orthorhombic NbRh5 (space group Cmmm), +2.4% biaxial strain in the (001) plane, other dimensions held
functional: r²SCAN+SOC
density of states within about 0.2 eV of the Fermi energy: 0.828 states/eV per atom
total energy per atom referenced to zero strain: 29.48 meV/atom
mean in-plane stress σ_∥ (positive = tensile): 12.81 GPa

orthorhombic Y2ZnIn (space group Amm2)
functional: hybrid DFT (HSE06)
remark: without LO-TO splitting
maximum zone-center phonon frequency (no LO-TO splitting): 177 cm^-1

Ni2CoIn3 (space group Cmmm)
functional: optB88-vdW
E_f: -0.10 eV/atom

monoclinic Y4ScAlN6 (space group C2/m)
functional: PET-OMat-S+D3(BJ) (machine-learned potential)
B_0: 171 GPa

trigonal GeSnS3Te (space group P3m1), -0.5% biaxial strain in the (0001) plane
functional: rev-vdW-DF2
density of states within about 0.2 eV of the Fermi energy: 0.427 states/eV per atom
total energy per atom referenced to zero strain: 0.371 meV/atom
mean in-plane stress σ_∥ (positive = tensile): -0.453 GPa

cubic La3AlS (space group Pm-3m)
functional: DFT (LDA)
density of states within about 0.2 eV of the Fermi energy: 0.677 states/eV per atom

C15b MgSnCu4
functional: MS-B86bl
E_f: -0.17 eV/atom

B20 RuGe, -3% uniaxial strain along [001]
functional: DFT (r2SCAN)
remark: doubtful: the gap is so narrow that the bands may be crossed or inverted
calculated band gap: 0.02 eV
measured: unstrained RuGe (B20 cubic, P213): band gap = 0.15 eV (ceramic, electrical resistivity)

Ga2At3 (space group I41/amd)
functional: TPSS
remark: doubtful
density of states within about 0.2 eV of the Fermi energy: 0.146 states/eV per atom

rhombohedral Mg3Zn2S3Se2 (space group R3m), at 3 GPa
functional: CAM-B3LYP
calculated minimum direct band gap: 6.016 eV

tetragonal Zn2SnS4 (space group I-42m)
functional: DFT (PBEsol)
θ_D from the mean sound velocity: 284.8 K

orthorhombic LiGaSeS (space group I2_12_12_1), +1.5% biaxial strain in the (001) plane, other dimensions held
functional: DFT (r2SCAN)
remark: without LO-TO splitting
maximum zone-center phonon frequency (no LO-TO splitting): 334 cm^-1

tetragonal LaFeSi3 (space group I4mm)
functional: LAK
volume: 17.2 A^3/atom

monoclinic KAg2SbSe3S (space group Cm)
functional: DFT (PBEsol)
mean distance between the silver site and the 4 closest atoms: 2.630 angstrom

HgSnSe (space group P3m1)
functional: DFT (PBEsol)
B_0: 29 GPa

Ni2GaGe (space group P63/mmc)
functional: HISS
density of states within about 0.2 eV of the Fermi energy: 0.218 states/eV per atom